First-principles data

At the MACE-MPA-0 (machine-learned potential) level, Ca2Co3As4 (P4mm) shows a formation energy from the elements of -0.61 eV atom⁻¹.
At the HSE12 level, monoclinic Cd1 Li2 S2 Se2 Si1 (Cc) (+1.5% biaxial strain in the (001) plane, other dimensions held) shows a calculated E_gap of 3.23 eV.
At the N12 level, monoclinic C2 Cr3 N2 Ti5 (C2) shows a net magnetic moment μ of 0.13 Bohr magnetons per atom.
According to r2SCAN, tetragonal Ba2 Nb1 O6 Ru1 (P4/mmm) (P4/mmm order with 33% unlike pairs) has a near-Fermi-level density of states (DOS, window half-width ≈ 0.4 eV) of 0.218 states/eV per atom, a spin polarization near the Fermi level of -59.47 %, a max. atomic spin moment ms of 0.889 Bohr magnetons and an energy relative to the ordered Fm-3m structure of 34.66 meV atom⁻¹.
According to HSE03, tetragonal Ag1 Ga2 Pd1 (P4/mmm) has a lowest zone-centre optic mode frequency (negative when imaginary) of 61.56 cm^-1.
When Bi2SeO5 (Aem2) is measured, the volume is 15.91 Å³/atom (293 K, diffraction). At the r2SCAN+D3(BJ) level, alpha-Bi2SeO5 (Aem2) shows an average volume per atom of 15.8 Å^3/atom.
At the r2SCAN level, monoclinic Cd2 Hg4 Se1 Te5 (Cm) shows an average volume per atom of 34.4 Å^3/atom.
According to vdW-DF2, monoclinic Pt1 S4 Sn1 (C2/m) has a calculated E_gap of 0.99 eV.
According to PBEsol, cubic Ir3 Sn7 (Im-3m) has a reflectance at 589 nm of 54.79 %, a RI at 589 nm of 5.124, an extinction coefficient at 589 nm of 2.798, a RI at 193 nm of 1.139 and an extinction coefficient at 193 nm of 2.706.
At the MS1 level, orthorhombic Ir1 Si1 Ti1 (Pnma) shows an average volume per atom of 14.4 Å^3/atom.
According to HSE12s, trigonal Cr1 Mo2 N4 Nb1 (P-3m1) has a lowest zone-centre optic mode frequency (negative when imaginary) of 133.2 cm^-1.
According to MACE-MPA-0+D3(BJ) (machine-learned potential), rhombohedral Li2 Na1 Rh3 Se6 (R-3) has a C44 of 25.31 GPa, a Voigt-Reuss-Hill Poisson ratio ν_VRH of 0.305, an isotropic aggregate VP of 3.838 km s⁻¹, an aggregate shear-wave velocity VS of 2.031 km s⁻¹ and a Debye characteristic temperature from elastic data of 255.7 K.
At the PBEsol level, tetragonal Ni1 Pt2 Ti1 (I4/mmm) shows a formation energy from the elements of -0.79 eV atom⁻¹.
According to HLE17, trigonal Al1 Co2 Si2 (P-3m1) (-3% biaxial strain in the (0001) plane) has a near-Fermi-level density of states (DOS, window half-width ≈ 0.2 eV) of 0.254 states/eV per atom.
At the HSE06 level, rhombohedral Be1 Hg2 Pb1 Te4 (R3m) shows a density ρ of 6.802 g/cm³, a mean nearest-neighbour distance of 2.732 Å, an a-axis lattice constant of 4.469 Å, a unit cell dimension c of 47.75 Å and a ⟨d⟩ from the Be site to its 4 NNs of 2.602 Å.
At the sX-LDA level, rhombohedral Co1 In1 S2 (R-3m) (on the lattice of AuCoS2) shows a calculated E_gap of 0.00 eV.
Measurements on TiS2 (P-3m1) find a = 3.407, c = 5.701 Å (hexagonal) and a density of 3.22 g/cm³ (hexagonal). According to r2SCAN+D3(BJ), 1T-titanium disulfide (P-3m1) has an a-axis lattice constant of 3.403 Å, a unit cell dimension c of 5.684 Å, a density ρ of 3.261 g/cm³, a mean nearest-neighbour distance of 2.416 Å and a closest interatomic contact involving titanium of 2.416 Å.
At the rVV10 level, monoclinic C10H2I2O2S2 (C2/c) shows a formation energy from the elements of -0.11 eV atom⁻¹.
At the PET-OMat-S (machine-learned potential) level, orthorhombic Co1 Ge1 Ti1 (Pnma) shows a formation energy from the elements of -0.62 eV atom⁻¹.
According to WC, trigonal zirconia (ZrO2) (P3121) (on the lattice of TiO2) has an effective mass of electrons of 1.35 mₑ.
According to r2SCAN, Ni3Al5 (C2/m) (-1.5% biaxial strain in the (001) plane) has an a-axis lattice constant of 10.37 Å, a lattice parameter b of 2.766 Å, a unit cell dimension c of 8.782 Å, a density ρ of 5.081 g/cm³, a mean nearest-neighbour distance of 2.447 Å and a minimum first-shell coordination distance d_min of Ni of 2.431 Å.
Experimentally, AlN (F-43m) has a smallest direct gap of 5.93 eV (film, spectroscopic ellipsometry). At the PBEsol level, zinc-blende aluminum nitride shows a calculated minimum vertical band gap of 4.075 eV.
At the optB88-vdW level, HgInSb (C2/m) (on the lattice of HgBiSb) shows a near-Fermi-level density of states (DOS, window half-width ≈ 0.2 eV) of 0.523 states/eV per atom.
At the PBEsol level, trigonal Cd1 Se2 Zn1 (P3m1) (-3.6% biaxial strain in the (0001) plane, other dimensions held) shows a lowest zone-centre optic mode frequency (negative when imaginary) of 30.74 cm^-1.